{"formula": "10H-ZnS", "case": "+0.5% biaxial strain parallel to (0001)", "xc": "Stillinger-Weber (force field)", "volume [Å³ per atom]": 19.8, "observed": "unstrained ZnS (10-layer polytype, P63mc): volume 19.76 Å³/atom (diffraction)"}
{"formula": "RuIr3Ni2Si3", "sg": "P3m1, trigonal", "xc": "r²SCAN", "volume [Å³ per atom]": 14.2}
{"formula": "InBP2", "sg": "R3m", "case": "+2% biaxial strain in the (0001) plane", "xc": "PBE", "volume [Å³ per atom]": 19.1}
{"formula": "Ta4B3", "sg": "R3m", "xc": "PBE", "volume [Å³ per atom]": 13.4}
{"formula": "full-Heusler MnNi2Al", "case": "-1.5% uniaxial deformation along [001]", "xc": "PBEsol", "volume [Å³ per atom]": 11.6}
{"formula": "TiTaC", "sg": "P3m1", "xc": "PBE", "volume [Å³ per atom]": 13.5}
{"formula": "MoTi3NbN5", "sg": "I4mm, tetragonal", "xc": "PET-OMat-S (machine-learned potential)", "volume [Å³ per atom]": 10.0}
{"formula": "cubic CaRuO3", "sg": "Pm-3m, cubic", "xc": "RPBE", "volume [Å³ per atom]": 12.4, "observed": "CaRuO3 (Pnma): volume 11.29 Å³/atom (diffraction)"}
{"formula": "cubic CsPbF3", "case": "+0.5% uniaxial deformation along [111]", "xc": "LDA", "volume [Å³ per atom]": 21.0, "observed": "unstrained CsPbF3 (Pm-3m): volume 21.77 Å³/atom (diffraction)"}
{"formula": "MnZn3", "sg": "Pm-3m, cubic", "xc": "PBEsol", "remark": "not the ground state", "volume [Å³ per atom]": 13.0, "observed": "volume 14.38 Å³/atom (diffraction)"}
{"formula": "HfZrNb2O8", "sg": "Pm, monoclinic", "xc": "PBE", "volume [Å³ per atom]": 11.3}
{"formula": "SnCdSe2", "sg": "R3m, rhombohedral", "xc": "SevenNet-0 (machine-learned potential)", "volume [Å³ per atom]": 33.6}
{"formula": "AlCu", "sg": "P4/mmm, tetragonal", "case": "+1.5% biaxial strain parallel to (001)", "xc": "r²SCAN", "volume [Å³ per atom]": 13.2, "observed": "unstrained AlCu (C2/m): volume 14.03 Å³/atom (diffraction)"}
{"formula": "Si5GeSb8", "sg": "Pm, monoclinic", "xc": "MACE-MPA-0 (machine-learned potential)", "volume [Å³ per atom]": 32.5}
{"formula": "LaCd3", "sg": "Fm-3m, cubic", "case": "under an applied pressure of 3 GPa", "xc": "SevenNet-l3i5 (machine-learned potential)", "volume [Å³ per atom]": 24.4}
{"formula": "GaAl3O6", "sg": "R3, rhombohedral", "case": "-0.75% biaxial strain parallel to (11-20)", "xc": "PET-MAD-S 1.6 (machine-learned potential)", "volume [Å³ per atom]": 8.7}
{"formula": "BaPbHf2O6", "sg": "P4/mmm, tetragonal", "xc": "SCAN", "volume [Å³ per atom]": 14.1}
{"formula": "B20 CoSi", "sg": "P2_13, cubic", "xc": "PET-MAD-S 1.6 (machine-learned potential)", "volume [Å³ per atom]": 10.5}
{"formula": "Nb5N6", "sg": "P6_3/mcm, hexagonal", "case": "+1% biaxial strain parallel to (11-20)", "xc": "r²SCAN", "volume [Å³ per atom]": 11.3, "observed": "unstrained Nb5N6 (P63/mcm): volume 11.02 Å³/atom (diffraction)"}
{"formula": "FeNiB2", "sg": "Pmc2_1, orthorhombic", "xc": "PBE", "volume [Å³ per atom]": 7.9}
{"formula": "GaB12C2", "sg": "R-3m, rhombohedral", "case": "+1.2% uniaxial deformation along [0001]", "xc": "MACE-MPA-0 (machine-learned potential)", "volume [Å³ per atom]": 7.9}
{"formula": "LaYAl2O6", "sg": "Fm-3m, cubic", "xc": "PBEsol", "volume [Å³ per atom]": 10.3}
{"formula": "Ca2Zn3O5", "sg": "Immm, orthorhombic", "xc": "CHGNet 0.3.0 (machine-learned potential)", "volume [Å³ per atom]": 12.2}
{"formula": "CoNi3Sn8", "sg": "P4/mmm", "xc": "LDA", "volume [Å³ per atom]": 19.1}